Computed values

We ran PBEsol on NiAs-type CrTe (+2% [11-20] uniaxial strain, lateral dimensions fixed) and found that its net moment is 1.72 μB/atom. When unstrained CrTe (P63/mmc) is measured, the saturation moment per atom is 1.25 μB.
We ran r²SCAN on YHf2Zr (Pmm2) (uniaxially strained by +2.4% along [001]) and found that its lowest optical phonon at the zone centre (negative if imaginary) is 71.29 cm⁻¹.
When an isolated sheet of SnSO4 (+1% in-plane biaxial strain) is calculated with r²SCAN, the calculated smallest direct gap is 4.853 eV.
When InGa2P3 (Cmc21) is calculated with PET-OMAD-S (machine-learned potential), the volume is 21.8 Å³/atom.
We ran optB86b-vdW on PbCaSn2O6 (P4/mmm) (remark: doubtful: it includes the strain energy of another functional's geometry) and found that its energy of formation is -1.94 eV/atom.
We ran RPBE on CoFe (Fd-3m) (remark: doubtful) and found that its net moment is 2.06 μB/atom. Measurements on CoFe (Pm-3m) find a saturation moment per atom of 2.4 μB (nearly complete atomic order).
We ran LDA on an isolated sheet of CrPTe4 and found that its work function is 5.03 eV.
We ran GFN1-xTB (tight binding) on Pd and found that its shear modulus (Hill average) is 12.95 GPa, its Young's modulus (Hill average) is 37.76 GPa, its elastic constant C11 is 154.9 GPa, its elastic constant C12 is 147.1 GPa, its elastic constant C44 is 27.09 GPa and its Poisson's ratio (Hill average) is 0.458. Measurements on Pd (Fm-3m) find a shear modulus of 43.6 GPa (fcc), a Young's modulus of 124 GPa (fcc), a C11 of 222.13 GPa (single crystal, 293 K, ultrasonic), a C12 of 176 GPa (cubic, single crystal), a C44 of 70.8 GPa (fcc, single crystal) and a Poisson's ratio of 0.39 (296 K, annealed).
When Zr6Ir7Ni8Al8 (Fm-3m) is calculated with PBE, the volume is 15.2 Å³/atom.
We ran PBEsol on Pb3GaPO7 (P63mc) (remark: doubtful: it includes the strain energy of another functional's geometry) and found that its energy of formation is -1.52 eV/atom.
When CdP4 (P21/c) (uniaxially strained by +1.5% along [001]) is calculated with PBEsol, the lattice constant a is 5.200 Å, the lattice constant b is 5.101 Å, the lattice constant c is 7.715 Å, the density is 3.886 g/cm³, the mean distance to the nearest neighbour is 2.274 Å and the shortest distance from P to its first shell of neighbours is 2.187 Å. Measurements on CdP4 (P21/c) find a = 5.27, b = 5.19, c = 7.66 Å (X-ray diffraction, on the paper's own axes). Measurements on unstrained CdP4 (monoclinic, P21/c) find a density of 3.9 g/cm³.
We ran PBE on an isolated sheet of ZrHfS2Se2 and found that its calculated band gap is 0.74 eV.
We ran SevenNet-l3i5 (machine-learned potential) on Co (Fm-3m) and found that its bulk modulus is 99 GPa. Measurements on it find a bulk modulus of 187 GPa (fcc).
When Au4PbBi (F-43m) is calculated with MACE-MPA-0 (machine-learned potential), the longitudinal speed of sound in a polycrystal is 2.581 km/s, the transverse speed of sound in a polycrystal is 0.963 km/s and the elastic Debye temperature is 115.3 K.
We ran vdW-DF-cx on wurtzite Si0.5Ge0.5 (P63mc) (biaxially strained by +1.2% in the (0001) plane) and found that its calculated smallest direct gap is 0.195 eV.
We ran GLLB-SC on an isolated sheet of ScInTe3 and found that its calculated band gap is 1.07 eV.
We ran r²SCAN on Sc3InN4 (C2/m) (at 4.5 GPa) and found that its calculated smallest direct gap is 1.786 eV.
We ran r²SCAN on Na2ZnV2O7 (P-421m) and found that its net moment is 0.00 μB/atom.
When MoSeTe (P-6m2) is calculated with LDA (remark: doubtful), the hole mass (harmonic mean over directions) is 0.948 m_e.
We ran PBEsol on SiC (P63/mmc) and found that its density is 3.965 g/cm³, its mean distance to the nearest neighbour is 2.033 Å, its lattice constant a is 2.859 Å, its lattice constant c is 4.744 Å and its shortest distance from Si to another atom is 2.033 Å. As measured, SiC (phase not stated) has a density of 3.2 g/cm³ (fibre).
When ScSb3Se2Te4 (R3m) is calculated with PBE+D3(BJ), the calculated band gap is 0.30 eV.
We ran PBE0@PBE on Cs2ZrI6 (Fm-3m) (+0.8% biaxial strain in the (001) plane) and found that its calculated smallest direct gap is 3.684 eV.
When VWSi4 (C2/m) is calculated with WC, the density of states within about 0.2 eV of the Fermi level is 0.334 states/eV per atom.
When ordered Ge0.5Si0.5O2 (Cmmm) is calculated with PBE, the energy of formation is -2.00 eV/atom.
We ran PBEsol on CuNi3 (Pm-3m) (at 2 GPa) and found that its volume is 10.5 Å³/atom.
We ran PBEsol on As2O5 (Cmmm) and found that its volume is 11.0 Å³/atom. Experiment gives As2O5 (P212121) a volume of 12.07 Å³/atom (diffraction).
When TiHf2NbO8 (P2) (uniaxially strained by +1.5% along [010]) is calculated with r²SCAN, the net moment is 0.08 μB/atom.
We ran PBE on a sheet of ZrSnSSe3 and found that its mean distance to the nearest neighbour is 2.595 Å, its height between the outermost atoms is 3.182 Å, its lattice constant a is 3.770 Å, its lattice constant b is 6.822 Å and its mean distance from the Zr site to its 6 nearest neighbours is 2.691 Å.
We ran PBEsol on Si8CGe7 (C2) (biaxially strained by -0.75% in the (001) plane) and found that its energy relative to the unstrained cell is 1.324 meV/atom and its mean in-plane stress, positive in tension is -1.406 GPa.
We ran PBEsol on orthorhombic Ni2Si (uniaxially strained by +2% along [100]) and found that its calculated band gap is 0.00 eV. In the lab, unstrained Ni2Si (Pnma) shows a band gap of 0 eV (metallic, no gap).
When Ta3SiC4 (P-43m) (+1.5% shear strain between [001] and [110]) is calculated with PET-OMAD-S (machine-learned potential), the energy relative to the unstrained cell is 0.648 meV/atom and the shear stress is 1.170 GPa.
We ran PBEsol on MnGa2O4 (Fd-3m) (+3% uniaxial strain along [110]) and found that its net moment is 0.00 μB/atom.